Simulation summary

- YLaO$_3$ (space group No. 155): PET-OMat-S (machine-learned potential) mean lattice thermal conductivity at 300 K 4.756 W/(m K), lattice thermal conductivity across the c axis at 300 K 5.138 W/(m K), lattice thermal conductivity along the c axis at 300 K 3.990 W/(m K), mean lattice thermal conductivity at 300 K with a single isotope of each element 4.756 W/(m K)
- ordered Sn$_{0.125}$Si$_{0.875}$ (space group No. 25), at 1 GPa: PET-OMat-S (machine-learned potential) mean lattice thermal conductivity at 300 K 38.05 W/(m K), mean lattice thermal conductivity at 300 K with a single isotope of each element 40.83 W/(m K)
- ordered MgTe$_{0.75}$S$_{0.25}$ (space group No. 215): DFT (r2SCAN) mean lattice thermal conductivity at 300 K 10.51 W/(m K), mean lattice thermal conductivity at 300 K with a single isotope of each element 11.20 W/(m K)
- CaMg$_2$Bi$_2$ (space group No. 164), at 0.5 GPa: PET-OMAD-S+D3(BJ) (machine-learned potential) mean lattice thermal conductivity at 300 K 5.059 W/(m K), lattice thermal conductivity across the c axis at 300 K 4.866 W/(m K), lattice thermal conductivity along the c axis at 300 K 5.445 W/(m K), mean lattice thermal conductivity at 300 K with a single isotope of each element 5.077 W/(m K); vs expt.: CaMg2Bi2 (P-3m1) at ambient pressure: thermal conductivity = 2.91 W/(m K) (polycrystal, 295 K, less the electrons' part, measured total less Wiedemann-Franz electronic part); CaMg2Bi2 (P-3m1) at ambient pressure: thermal conductivity = 2.9 W/(m K) (polycrystal, 302 K, less the electrons' part)